HSE06@PBE gives GaAlO₃ (Cm, monoclinic) (-0.5% (001) biaxial strain) a calculated band gap of 4.81 eV. In experiments on GaAlO3 (alloy, R-3c), the band gap is 6.45 eV (film, XPS energy-loss onset).
HSE06@PBE predicts that an atomically thin sheet of SnSSe has a calculated band gap of 1.54 eV.
HSEsol gives ordered Si₀.₅Ge₀.₅ (P3m1, trigonal) a calculated band gap of 0.85 eV. As measured, Si0.5Ge0.5 (alloy, amorphous) has an optical gap of 1.45 eV (film, hydrogenated a-Si,Ge:H, about 50 at.% Ge, glow discharge, Tauc plot).
HSE03 predicts that anatase HfO₂ has a calculated band gap of 5.87 eV. Measurements on HfO2 (phase not stated) find a band gap of 5.68 eV.
LAK gives NbCo₂ (P-3m1, trigonal) a calculated band gap of 0.00 eV. In experiments on NbCo2 (MgCu2 type, Fd-3m), the band gap is 0 eV (a metal, no gap).
PBE+U gives TiSiO₄ (Cmmm, orthorhombic) (-1.5% (010) biaxial strain) a calculated band gap of 1.45 eV.
PBE0@PBE gives NaLuS2 (R-3m) a calculated band gap of 4.09 eV.
DFT (r2SCAN) gives rock-salt AgBr (Fm-3m, cubic) (external pressure of 3 GPa) a calculated band gap of 1.25 eV. In the lab, AgBr (Fm-3m) at ambient pressure shows a band gap of 2.8 eV (probably optical gap).